Simulation summary

compound & symmetry & system & functional & result & lab value \\
\hline
S3SeSn2 & #156 & pressurized to 1 GPa & optB88-vdW & calculated smallest direct gap 0.931 eV & - \\
BiLiO3 & #148 & at the lattice parameters of LiNbO3 & HSE06@PBE & calculated smallest direct gap 3.032 eV & unstrained BiLiO3 (Pccn): optical gap 1.63 eV (diffuse reflectance) \\
Hg2CuTi-type CoSiTi2 & - & ε_biax = +2% in the (001) plane, all other strains zero & r2SCAN & largest spin moment on one atom 1.435 μB & - \\
GeO4Zr & #65 & ε_[100] = +1%, uniaxial & rigid-ion Morse (force field) & volume 11.1 Å³/atom & unstrained GeO4Zr (I41/a): volume 10.41 Å³/atom (diffraction) \\
SSeTe2Zn4 & #25 & - & RPBE & hole mass (harmonic mean over directions) 0.224 m_e & - \\
Ba4Bi3NaO & #140 & ε_[001] = +2%, uniaxial & PBEsol & mean transverse strain -0.614 % & - \\
GeSi3TaW3 & #25 & -0.8% equibiaxial strain in (100) & LDA & density of states within about 0.2 eV of the Fermi level 0.527 states/eV per atom & - \\
AsCa2Cl & #156 & +1.5% equibiaxial strain in (0001) & PBEsol & static dielectric constant 10.2 & - \\
F6KNaZn2 & #225 & ε_[001] = -3%, uniaxial & LAK & hole mass (harmonic mean over directions) 1.133 m_e & - \\
BiHf2LiO6 & #123 & - & PBE & formation energy -2.47 eV/atom & - \\
AgCl6Cs2Y & #225 & at the lattice parameters of Cs2NaYCl6 & PBEsol & lowest optical phonon at the zone centre (negative if imaginary) 13.04 cm⁻¹; mean electronic relative permittivity 3.259; long-wavelength refractive index (mean over directions) 1.805; birefringence (extraordinary less ordinary index) 0.000 & - \\
Al5InN6 & #146 & - & PBE & density 4.044 g/cm³; mean distance to the nearest neighbour 1.923 Å; lattice constant a 5.545 Å; lattice constant c 15.44 Å; mean distance from the Al site to its 4 nearest neighbours 1.918 Å & - \\